- Al1 As2 Li1 O7 (C2, #5): DFT-r2SCAN maximum Pockels coefficient r_max 3.90 pm/V, largest EO figure of merit n³r 21.2 pm/V, max. EO figure of merit n³r/εr (εr parallel to the field) 1.51 pm/V
- CaMg2Bi2 (P-3m1): r²SCAN+rVV10 and r²SCAN αe 0.495, binding energy of the electron polaron 12 meV, effective mass of the electron polaron 0.34 m_0, dimensionless Fröhlich hole–phonon coupling constant 0.400, binding energy E_pol of a hole polaron 10 meV, mean longitudinal optical phonon energy 25 meV
- mullite-type Bi2Ga4O9, Ga 2p3/2 core-level photoemission: DFT-HSE06 BE relative to the VBM 1111.79 eV
- Mn1 N3 Sr3 (Cmcm, #63): DFT-r2SCAN u_rms(Sr) along a at 298 K 0.093 Å, rms displacement of Sr along the b axis at 298 K 0.088 Å, rms vibrational amplitude of strontium in the c direction at 298 K 0.084 Å, u_rms(Mn) along a at 298 K 0.079 Å, rms displacement of Mn along the b axis at 298 K 0.068 Å, rms vibrational amplitude of manganese in the c direction at 298 K 0.074 Å
- Pt1 Rb2 Se2 (Immm, #71): r²SCAN+rVV10 u_rms(Se) along a at 298 K 0.091 Å, rms displacement of Se along the b axis at 298 K 0.087 Å, rms vibrational amplitude of selenium in the c direction at 298 K 0.141 Å
- melilite-type barium magnesium disilicate: DFT-r2SCAN ωLO,max 1054 cm^-1
- CrOF3 (chromium oxide trifluoride) (P4_1, #76): r²SCAN+U and HSE06 ωLO,max 1096 cm^-1
- Cu2 Fe1 S4 Si1 (Pmn2_1, #31): DFT-r2SCAN orientation-averaged linear expansion coefficient α(300 K) 8.6 ppm/°C, linear thermal expansivity α averaged over the range 300–1000 K 9.7 ppm/°C, mean linear CTE at 300 K (full QHA) 9.0 ppm/°C, average Gruneisen parameter at 300 K 1.07, thermal pressure slope αV·KT at 300 K 2.2 MPa/K, zero-point volume expansion 0.61 % of volume
- CsNaS (P4/nmm), at 300 K: r²SCAN+rVV10 frequency at 50% cumulative lattice thermal conductivity for 100 nm grains 42 cm^-1, frequency at 90% cumulative lattice thermal conductivity for 100 nm grains 166 cm^-1
- Bi1 Cu1 S3 Sr1 (P2_1/m, #11): DFT-r2SCAN u_rms(Sr) along a at 298 K 0.108 Å, rms displacement of Sr along the b axis at 298 K 0.091 Å, rms vibrational amplitude of strontium in the c direction at 298 K 0.114 Å, u_rms(Bi) along a at 298 K 0.108 Å, rms displacement of Bi along the b axis at 298 K 0.097 Å, rms vibrational amplitude of bismuth in the c direction at 298 K 0.114 Å
- hexagonal TlNiF3 (P63/mmc): r²SCAN+U and HSE06 static relative permittivity 14.6
- O6 Pd1 Sr3 Zn1 (R-3c, #167): DFT-r2SCAN dimensionless Fröhlich hole–phonon coupling constant 3.64, binding energy E_pol of a hole polaron 196 meV, h⁺ polaron eff. mass 5.1 m_0, mean longitudinal optical phonon energy 51 meV
- Ag2 Ge1 Mg1 S4 (Pmn2_1, #31), at a temperature of 300 K: DFT-r2SCAN median heat-carrier speed in the most thermally conductive direction 1.8 km s⁻¹, median lifetime of phonons carrying heat along the best-conducting direction 7.2 ps
- LaAlO3 (lanthanum aluminate) (I4/mcm, #140): DFT-r2SCAN (remark: has imaginary modes) ε∞ 4.40, ionic dielectric constant ε_ion 22.7, refr. index 2.10, linear birefringence 0.021, sub-bandgap reflectance 0.126, clamped-ion polarisability 6.92 Å³ per formula unit [lab value: LaAlO3 (R-3c): refractive index = 2 (single crystal, at 611 nm); LaAlO3 (phase not stated): electronic permittivity = 4]
- CaF2 (P42/mnm): DFT-r2SCAN αe 4.33, binding energy of the electron polaron 238 meV, effective mass of the electron polaron 1.8 m_0, dimensionless Fröhlich hole–phonon coupling constant 12.2, mean longitudinal optical phonon energy 52 meV
- Ca2MgWO6 (P21/c): DFT-r2SCAN (remark: without LO-TO splitting) maximum zone-center phonon frequency (no LO-TO splitting) 833 cm^-1 [lab value: highest zone-centre phonon = 836 cm⁻¹ (powder, Raman)]
- SrGa2S4 (strontium thiogallate) (Fddd, #70): DFT-HSE06 ε∞ 4.69, refr. index 2.16, linear birefringence 0.206, sub-bandgap reflectance 0.135, clamped-ion polarisability 21.8 Å³ per formula unit
- Ba1 F1 Te1 (C2/m, #12), at a temperature of 300 K: r²SCAN+rVV10 κL ∥ a (within one 100 nm grain) 1.5 W/(m K), grain-interior phonon thermal conductivity parallel to b at 100 nm grain size 1.9 W/(m K), κL along c in a single 100 nm grain 0.95 W/(m K)
- FeAl3 (P42/mnm), electrons: r²SCAN + spin-orbit coupling (remark: The undoped crystal's own electrons and holes change the coefficient by 10 μV/K or more up to 10¹⁸ per cm³ at 300 K, up to 10²⁰ at 600 K and up to 10²⁰ at 900 K, and the second set's often at heavier doping and lower temperature too. Those values, of which some even have their sign reversed, hang on the gap, and on giving electrons and holes the same relaxation time. HSE06 gives these bands a gap of 0.65 eV) maximum PF/τ at 300 K 7.1 ×10¹⁰ W/(m K² s), maximum PF/τ at 600 K 23 ×10¹⁰ W/(m K² s), maximum PF/τ at 900 K 39 ×10¹⁰ W/(m K² s)
- La1 O4 Sc1 Sr1 (Cmc2_1, #36), mobile holes (h⁺): r²SCAN + spin-orbit coupling Seebeck coefficient at 600 K and a carrier concentration of 1e+18 cm⁻³ 740 μV/K, Seebeck coefficient at 600 K and a carrier concentration of 1e+19 cm⁻³ 541 μV/K, Seebeck coefficient at 600 K and a carrier concentration of 1e+20 cm⁻³ 346 μV/K, Seebeck coefficient at 600 K and a carrier concentration of 1e+21 cm⁻³ 172 μV/K
- C2H7GdO8S (P-1, #2): DFT-HSE06 ε∞ 2.64, refr. index 1.62, linear birefringence 0.070, sub-bandgap reflectance 0.057, clamped-ion polarisability 14.5 Å³ per formula unit
- VCr2Ga (Ama2): DFT-r2SCAN average on-site IFC (V) 139 N/m, average on-site IFC (Cr) 128 N/m, average on-site IFC (Ga) 151 N/m
- Cs2Zr(IO3)6 (R-3), I 3d5/2 core level: DFT-HSE06 BE relative to the VBM 618.23 eV
- Ba1 O8 V2 Zr1 (P-3m1, #164), negative charge carriers (e⁻): r²SCAN + spin-orbit coupling maximum PF/τ at 300 K 9.9 ×10¹⁰ W/(m K² s), maximum PF/τ at 600 K 24 ×10¹⁰ W/(m K² s), maximum PF/τ at 900 K 33 ×10¹⁰ W/(m K² s)